{"compound": "La5GaSn2", "space_group": "I4/mcm", "system": "(211) surface", "method": "r²SCAN", "work function [eV]": 2.46}
{"compound": "rhombohedral As2Te2Se", "space_group": "#166", "system": "(0001) face", "method": "r2SCAN+rVV10", "E_vac − E_VBM [eV]": 4.98}
{"compound": "triclinic Ta16CoZn7N32", "space_group": "#1", "method": "r²SCAN", "V/N [Å^3/atom]": 11.9}
{"compound": "witherite (barium carbonate)", "space_group": "#62", "system": "(101) face", "method": "r²SCAN", "E_vac − E_VBM [eV]": 5.19}
{"compound": "tetragonal InCoSc2", "space_group": "#123", "system": "(110) face", "method": "r²SCAN", "remark": "on (110), next to Co and Sc", "H2O dissociated-state energy with the fragments next to each other (r2SCAN meta-GGA) [eV]": -3.36}
{"compound": "Ra3LaMn2O8", "space_group": "Amm2", "method": "r²SCAN", "remark": "the magnetic order is undecided", "largest site-resolved magnetic moment [Bohr magnetons]": 3.00, "saturation magnetisation μ_0M_s [T]": 0.38, "unsigned degree of spin polarisation at E_F [%]": 100, "FM stabilisation energy against the most favourable competing order [meV per magnetic atom]": 1}
{"compound": "Sc3Ru2Zn", "space_group": "P4/mmm", "method": "r²SCAN", "ρ [g/cc]": 6.52, "formation energy ΔE_cp relative to the most competing phases [meV/atom]": 1, "E_coh per atom [eV per atom]": 4.93, "density of states at the Fermi level [per eV per atom]": 0.63}
{"compound": "monoclinic Zn2CdTe3", "space_group": "#9", "method": "r2SCAN+rVV10", "remark": "no self-trapped carrier was found", "E_ST (hole) [eV]": 0.00}
{"compound": "triclinic Cd2Au3Ag6", "space_group": "#2", "system": "(103) face", "method": "r²SCAN", "work function [eV]": 4.55}
{"compound": "YPd2In2", "space_group": "P21/m", "system": "(013) surface", "method": "r²SCAN", "specific surface energy [J/m2]": 1.06}
{"compound": "rhombohedral Tc2Ba3O8", "space_group": "#166", "system": "(0001) face", "method": "r²SCAN", "specific surface energy [J/m2]": 0.60}
{"compound": "ZnZrF6", "space_group": "R-3", "method": "HSE", "calculated band gap [eV]": 8.54}
{"compound": "srilankite Ti2ZrO6", "method": "HSE", "calculated smallest direct gap [eV]": 4.93, "bandgap calculated with spin–orbit coupling (SOC) [eV]": 4.89, "ρ [g/cc]": 5.00, "formation energy ΔE_cp relative to the most competing phases [meV/atom]": 15, "experimental value": "density = 4.77 g/cm³ (srilankite)"}
{"compound": "orthorhombic Nb4O5", "space_group": "#65", "method": "r²SCAN", "V/N [Å^3/atom]": 12.3, "experimental value": "Nb4O5 (P42/nmc): volume = 11.83 Å³/atom (diffraction)"}
{"compound": "monoclinic CdCu2GeSeS3", "space_group": "#8", "method": "an optimally tuned hybrid (PBE-based)", "optimally tuned α_SR [%]": 26.3, "spread of the WF selected for tuning [Å²]": 0.72}
{"compound": "orthorhombic Zr4ScSr23O32", "space_group": "#65", "method": "r2SCAN0", "ρ [g/cc]": 4.80, "formation energy ΔE_cp relative to the most competing phases [meV/atom]": 61}
{"compound": "monoclinic AlIn8Sc7Se16", "space_group": "#12", "system": "(100) face", "method": "r²SCAN", "specific surface energy [J/m2]": 0.34}
{"compound": "orthorhombic Ga6Pd", "space_group": "#63", "system": "(110) face", "method": "RPBE", "remark": "relaxed again to an a axis 12% longer than its try's", "energy of hydrogen adsorption with the revised Perdew–Burke–Ernzerhof (RPBE) functional [eV]": 0.33}
{"compound": "monoclinic In16AuGe16Te47", "space_group": "#8", "method": "r2SCAN+rVV10", "incompressibility [GPa]": 26}
{"compound": "tetragonal dititanium carbide", "space_group": "#136", "method": "r²SCAN", "ΔH_f [eV per atom]": -0.73}
{"compound": "orthorhombic CdK2O2", "space_group": "#60", "method": "r2SCAN+rVV10", "magnetic moment per atom [Bohr magnetons per atom]": 0.00}
{"compound": "monoclinic TiAl2Ca3Si3O13F2", "space_group": "#9", "system": "(010) face", "method": "r²SCAN", "remark": "perhaps lowered by a distortion", "specific surface energy [J/m2]": 2.23}
{"compound": "orthorhombic SnBiO2Br", "space_group": "#63", "method": "r2SCAN+rVV10", "ΔH_f [eV per atom]": -1.32}
{"compound": "rhombohedral Y4Ba3O9", "space_group": "#148", "method": "r2SCAN+rVV10", "incompressibility [GPa]": 116}